Simulation summary

Cd2Hg2SeTe3 [P3m1]
functional: DFT (PBEsol)
atomic volume: 32.9 Å³ per atom

SrCa2Te3 [P-3m1]
functional: DFT (LDA)
frequency of the lowest Γ-point optical mode (negative values denote imaginary frequencies): 72.51 cm-1

Ga3AlAs4 [Amm2]
functional: mBJ
calculated E_gap: 1.68 eV
experimental value: Ga0.75Al0.25As (alloy, F-43m): band gap = 1.81 eV (film, 300 K, direct, reflectivity)

AlNb6W [Pm-3]
functional: DFT (r2SCAN)
atomic volume: 17.5 Å³ per atom

BiLaRb2Te4 [P2/m]
functional: PET-MAD-S 1.6 (machine-learned potential)
enthalpy of formation: -1.25 eV atom⁻¹

B3 MgSe, +1.2% isotropic strain within the (001) plane
functional: DFT (PBEsol)
calculated lowest direct bandgap: 2.451 eV
experimental value: unstrained MgSe (zinc blende, F-43m): band gap = 4.05 eV (300 K)

GeP4SnZn2 [I-4]
functional: DFT (r2SCAN)
atomic volume: 21.2 Å³ per atom

Pd7Ti [Fm-3m]
functional: DFT (r2SCAN)
atomic volume: 14.9 Å³ per atom

AgZn2Zr3 [P4/mmm], +0.8% isotropic strain within the (001) plane
functional: PET-MAD-S 1.6 (machine-learned potential)
atomic volume: 18.9 Å³ per atom

Ge3S2SeTe3 [R3], on the lattice of Hf3S2SeTe3
functional: optB86b-vdW
electronic DOS in a window of about ±0.2 eV centered on the Fermi energy: 0.599 states/eV per atom

AlBN2 [P3m1]
functional: DFT (LDA)
atomic volume: 8.0 Å³ per atom

Mg2Pd3Sc [P4/mmm]
functional: vdW-DF-cx
enthalpy of formation: -0.77 eV atom⁻¹

CdSe [P6222]
functional: PET-OMat-S (machine-learned potential)
atomic volume: 26.5 Å³ per atom
experimental value: CdSe (P63mc): volume = 28.05 Å³/atom (diffraction)

CsRbLiRhBr6 [P3m1], +1.5% biaxial strain in the (11-20) plane
functional: DFT (PBEsol)
elastic strain energy: 1.030 meV/atom
⟨σ∥⟩ (tension positive): 0.355 GPa

Ag2BiGaS4 [I-4]
functional: DFT (PBEsol)
directionally averaged hole effective mass (harmonic mean): 0.706 m_0

PtY [Pm-3m]
functional: WC
calculated E_gap: 0.00 eV

Ta2GeC [P63/mmc]
functional: DFT (LDA)
electronic DOS in a window of about ±0.2 eV centered on the Fermi energy: 0.305 states/eV per atom

ScGaAlN3 [P-3m1]
functional: DFT (r2SCAN)
D_calc: 5.256 g/cm3
mean nearest-neighbour distance: 2.116 Å
lattice parameter a: 3.014 Å
unit cell dimension c: 14.75 Å
⟨d⟩ from the Ga site to its 6 NNs: 2.127 Å

B3N2P [Imm2]
functional: DFT (r2SCAN)
lattice parameter a: 2.788 Å
b lattice parameter: 8.422 Å
unit cell dimension c: 3.948 Å
D_calc: 3.276 g/cm3
mean nearest-neighbour distance: 1.643 Å
minimum first-shell distance around B: 1.596 Å

NaNbS3 [R-3]
functional: SevenNet-0+D3(BJ) (machine-learned potential)
remark: without LO-TO splitting
top zone-centre optical mode: 410 cm-1

CoTe [P63/mmc]
functional: hybrid DFT (HSE06)
atomic volume: 17.1 Å³ per atom

H3Hf3I3Se2Te [Cm]
functional: HSE06+D3
calculated E_gap: 2.34 eV

AlLaSSe [Pm]
functional: r2SCAN+D3(BJ)
enthalpy of formation: -1.66 eV atom⁻¹

AlAsSeSi [P3m1], under uniaxial strain of -1% in the [11-20] direction
functional: optB88-vdW
elastic strain energy: 0.779 meV/atom
σ_uniaxial (tensile > 0): -1.037 GPa

PbPt2SiZr2 [R3m]
functional: HLE17
effective mass of electrons: 0.87 m_0

Sn3GeO6 [R3]
functional: DSH
calculated E_gap: 4.16 eV

Co4Ta6TiV [Amm2]
functional: DFT (PBEsol)
atomic volume: 14.6 Å³ per atom

CaPdZn6 [P4/mmm]
functional: DFT (PBEsol)
bulk modulus B: 71 GPa

HgPb2I2Cl2 [Cm]
functional: HISS
effective mass of electrons: 0.32 m_0

CdInSc2 [Fm-3m]
functional: BEEF-vdW
enthalpy of formation: -0.34 eV atom⁻¹

pyrite-type O2Sn
functional: DFT (r2SCAN)
polycrystalline Poisson's ratio ν (Hill average): 0.281
longitudinal wave speed cL in a polycrystal: 7.176 km s⁻¹
polycrystalline transverse sound velocity: 3.961 km s⁻¹
elastic Debye temperature θD: 588.9 K
experimental value: O2Sn (P42/mnm): Poisson's ratio = 0.29 (single crystal, Voigt-Reuss-Hill average of ultrasonic elastic constants), transverse speed of sound = 3.81 km/s, Debye temperature = 570 K; O2Sn (rutile, P42/mnm): longitudinal speed of sound = 6.91 km/s (polycrystal)

NbSe4Zr [P2/m]
functional: rVV10
frequency of the lowest Γ-point optical mode (negative values denote imaginary frequencies): 83.05 cm-1